According to PBEsol, cubic perovskite CsCaF3 [Pm-3m] has a computed band-gap energy of 7.1 eV.

According to PBE+D3(BJ), W2Mo2SeTe7 [Pm] ((001) plane strained biaxially by -1%) has a longest center-to-vertex distance in the W coordination polyhedron of 2.827 angstrom and a lattice strain perpendicular to the (001) planes of 1.869 %.

At the PET-OMat-S+D3(BJ) (machine-learned potential) level, Mg5Se4Te [I-4m2] shows a Hill shear modulus of 13.62 GPa, a Hill-averaged Young's modulus of 37.22 GPa, a c11 of 69.54 GPa, a c12 of 29.46 GPa, a c13 of 40.94 GPa and a c33 of 54.78 GPa.

According to r2SCAN+D3(BJ)-ATM, Hf2SnSiO8 [I-4m2] ((100) plane strained biaxially by +1.5%) has a computed band-gap energy of 3.9 eV.

According to PBE, LuIn2Ga [P4/mmm] has a mean density of states in a window of roughly ±0.2 eV centred on EF of 0.409 states/eV per atom and an average Fermi velocity of 7.434 10⁵ m/s.

According to revPBE, La4Ni3O10 [I4/mmm] (remark: doubtful) has a net spin moment of 0.0 Bohr magnetons per atom.

According to PBE, Fe6Co6PtNi [P4mm] (-1.5% uniaxial strain along [100]) has a mean density of states in a window of roughly ±0.4 eV centred on EF of 0.857 states/eV per atom, a degree of spin polarisation around EF of -59.66 %, a maximum atom-resolved spin moment of 2.795 Bohr magnetons, a strain energy of 0.967 meV/atom and a σ (uniaxial, tension positive) of -1.819 GPa.

According to PBE, Ni3Cu5 [P2/m] has a unit-cell edge length a of 4.385 angstrom, a unit-cell parameter b of 2.524 angstrom, a c of 8.393 angstrom, a calculated density of 8.961 g/cm³, an average nearest-neighbour interatomic distance of 2.514 angstrom and a β (conventional cell) of 100.0 °.

According to WC, rhombohedral lanthanum ferrite [R-3c] has a mean density of states in a window of roughly ±0.2 eV centred on EF of 0.524 states/eV per atom and a maximum atom-resolved spin moment of 2.957 Bohr magnetons. Experimentally, LaFeO3 (Pnma) has an ordered moment of 4.65 μB (for Fe, 43 K, neutron powder diffraction).

At the PET-OMat-S (machine-learned potential) level, AgPd [P3m1] ((11-20) plane strained biaxially by -2.4%) shows a mean atomic volume of 16 Å³/atom.

According to PBEsol, AuGaAl [F-43m] has a ΔEf of -0.4 eV atom⁻¹.

According to PBE+D3(BJ), SbAs7 [Pm] ((100) plane strained biaxially by +0.5%) has a unit-cell edge length a of 6.653 angstrom, a unit-cell parameter b of 3.871 angstrom, a c of 7.236 angstrom, a calculated density of 6.065 g/cm³, an average nearest-neighbour interatomic distance of 2.559 angstrom and a distance from antimony to the closest atom in its first coordination shell of 2.692 angstrom.